diamond cubic silicon
functional: BLYP
volume per atom: 21.7 Å³/atom
measured: volume = 20.02 Å³/atom (300 K, diffraction)

NiAs-type PtSn (P63/mmc), -3% [11-20] uniaxial strain
functional: LDA
volume per atom: 19.4 Å³/atom
measured: unstrained PtSn (P63/mmc): volume = 19.91 Å³/atom (diffraction)

LiCuO (Cmcm)
functional: GGA-PBEsol
volume per atom: 12.5 Å³/atom
measured: LiCuO (I4/mmm): volume = 11.50 Å³/atom (diffraction)

LaPt3B (P6/mmm)
functional: GGA-PBEsol
volume per atom: 16.4 Å³/atom

Ag3Cu4Al3 (P3m1)
functional: EAM (force field)
volume per atom: 15.1 Å³/atom

Ba2NiWSe6 (Fm-3m)
functional: GGA-PBEsol
volume per atom: 23.9 Å³/atom

Hf2GeSiO8 (I-4m2)
functional: GGA-PBEsol
volume per atom: 11.2 Å³/atom

SnSi3O8 (P2/m), +1.5% [001] uniaxial strain
functional: GGA-PBEsol
volume per atom: 8.9 Å³/atom

Hf2TiN2O (I4/mmm), 16 GPa
functional: PET-OMat-S (machine-learned potential)
volume per atom: 10.5 Å³/atom

TaPt3 (Pmmn), -1% equibiaxial strain in (001)
functional: r²SCAN
volume per atom: 15.5 Å³/atom
measured: unstrained TaPt3 (Pmmn): volume = 15.39 Å³/atom (diffraction)

HfZrO4 (P21/m)
functional: vdW-DF-cx
volume per atom: 11.1 Å³/atom

SrAgAs (P63/mmc)
functional: r²SCAN
volume per atom: 25.0 Å³/atom
measured: volume = 24.55 Å³/atom (diffraction)

GeSi4C (Imm2), +1% [001] uniaxial strain
functional: LDA
volume per atom: 16.8 Å³/atom

Zr2Co2In (P4/mbm), -3% [100] uniaxial strain
functional: GGA-PBEsol
volume per atom: 16.3 Å³/atom

NiAs-type MoN (P63/mmc), at 7.5 GPa
functional: r2SCAN+rVV10
volume per atom: 9.7 Å³/atom
measured: MoN (P63mc) at ambient pressure: volume = 10.01 Å³/atom (diffraction)

L12 FePt3
functional: GGA-PBE
remark: not the ground state
volume per atom: 15.0 Å³/atom
measured: volume = 14.42 Å³/atom (diffraction)

HfRh3 (Pm-3m), 12 GPa
functional: GGA-PBE
volume per atom: 14.6 Å³/atom
measured: HfRh3 (Pm-3m) at ambient pressure: volume = 14.96 Å³/atom (diffraction)

elpasolite Cs2NaLuCl6 (Fm-3m)
functional: GGA-PBEsol
volume per atom: 29.6 Å³/atom

Ba2Cu2PSb (P-6m2), +2% biaxial strain in the (0001) plane
functional: GGA-PBEsol
volume per atom: 26.0 Å³/atom

Fe2CoNi (P2/m), -1% [010] uniaxial strain
functional: PET-OMat-S (machine-learned potential)
volume per atom: 11.3 Å³/atom

CaBe2Ge2-type ThNi2P2, +2.25% equibiaxial strain in (100)
functional: r²SCAN
volume per atom: 15.4 Å³/atom

MnOF (Pnma), -0.5% equibiaxial strain in (100)
functional: rev-vdW-DF2
volume per atom: 11.3 Å³/atom

Sc3CoC4 (Immm), +1% equibiaxial strain in (001)
functional: PET-MAD-S 1.6 (machine-learned potential)
volume per atom: 11.2 Å³/atom
measured: unstrained Sc3CoC4 (Immm): volume = 11.11 Å³/atom (293 K, diffraction)

AgBiO2 (C2/m), +1.2% [001] uniaxial strain
functional: LDA
volume per atom: 17.5 Å³/atom